Calculated properties

Within r²SCAN, Mn4NiAl5 in P4/mmm is found to have a lattice constant a of 2.737 Å, a lattice constant c of 17.46 Å, a density of 5.248 g/cm³, a mean distance to the nearest neighbour of 2.589 Å, a shortest distance from Al to its first shell of neighbours of 2.479 Å and a longest distance from Al to its first shell of neighbours of 2.737 Å.
Within HSE, AlInB8P6Sb4 in Pm (-1% uniaxial strain along [010]) is found to have a lattice constant a of 6.166 Å, a lattice constant b of 3.518 Å, a lattice constant c of 14.97 Å, a density of 4.652 g/cm³, a mean distance to the nearest neighbour of 2.062 Å and a shortest distance from Sb to its first shell of neighbours of 2.191 Å.
Cd2SnO3 in P-3m1 was studied in r²SCAN, where its lattice constant a equals 3.416 Å, its lattice constant c equals 8.450 Å, its density equals 7.612 g/cm³ and its mean distance to the nearest neighbour equals 2.402 Å.
WTa3Te8 in P-6m2 (under an applied pressure of 4 GPa) was studied in r2SCAN+rVV10, where its lattice constant a equals 3.588 Å, its lattice constant c equals 26.80 Å, its density equals 9.714 g/cm³, its mean distance to the nearest neighbour equals 2.755 Å, its shortest distance from W to its first shell of neighbours equals 2.723 Å and its longest distance from W to its first shell of neighbours equals 2.723 Å.
Experimentally, C10H20N6NiO8S2 (P-1) has a = 6.389, b = 8.488, c = 8.948 Å (293 K, X-ray diffraction, on the paper's own axes). Within rVV10, C10H20N6NiO8S2 in P-1 (at 2 GPa) is found to have a lattice constant a of 6.290 Å, a lattice constant b of 8.092 Å, a lattice constant c of 8.774 Å, a density of 1.984 g/cm³, a mean distance to the nearest neighbour of 1.165 Å and a shortest distance from S to its first shell of neighbours of 1.731 Å.
Within r²SCAN, Ba2GaTe4 in P2_1/m is found to have a lattice constant a of 8.173 Å, a lattice constant b of 6.791 Å, a lattice constant c of 9.890 Å, a density of 5.422 g/cm³, a mean distance to the nearest neighbour of 2.883 Å and a β of the conventional cell of 107.5 °.
Experiment gives Ag2ZnSnS4 (pirquitasite, I-4) a density of 4.822 g/cm³ (X-ray density, natural mineral). Ag2ZnSnS4 in Ama2 was studied in r²SCAN, where its lattice constant a equals 8.108 Å, its lattice constant b equals 8.217 Å, its lattice constant c equals 11.03 Å, its density equals 4.775 g/cm³ and its mean distance to the nearest neighbour equals 2.398 Å.
Within HSE, Cd2AlIn3O8 in R-3m is found to have a lattice constant a of 6.414 Å, a lattice constant c of 15.27 Å, a density of 6.632 g/cm³ and a mean distance to the nearest neighbour of 2.059 Å.
Within r²SCAN, Ta3W13 in Amm2 is found to have a lattice constant a of 6.384 Å, a lattice constant b of 9.033 Å, a lattice constant c of 9.040 Å, a density of 18.68 g/cm³, a mean distance to the nearest neighbour of 2.750 Å and a shortest distance from Ta to its first shell of neighbours of 2.760 Å.
Within GGA-PBEsol, ZnGaAlSe3Te in P1 is found to have a lattice constant a of 5.619 Å, a lattice constant b of 5.638 Å, a lattice constant c of 6.762 Å, a density of 4.962 g/cm³ and a mean distance to the nearest neighbour of 2.452 Å.
Within HSE, Li2HgSiS3Se in Cm (Cm site ordering, fraction of unlike pairs = 67%) is found to have a lattice constant a of 7.888 Å, a lattice constant b of 7.805 Å, a lattice constant c of 6.779 Å, a density of 4.055 g/cm³ and a mean distance to the nearest neighbour of 2.273 Å.
Na3CaYSe4 in P-43m was studied in GGA-PBEsol, where its lattice constant a equals 6.481 Å, its density equals 3.134 g/cm³ and its mean distance to the nearest neighbour equals 2.792 Å.